{"formula": "tetragonal scheelite BiVO4", "sg": "I41/a", "experiment": "BiVO4 (Pbcn): volume = 13.51 Å³/atom (diffraction)", "xc": "DFT (r2SCAN)", "mean atomic volume [Å3/atom]": 12.7}
{"formula": "rhodochrosite (manganese carbonate)", "experiment": "volume = 10.29 Å³/atom (295 K, diffraction)", "xc": "MS2", "mean atomic volume [Å3/atom]": 10.2}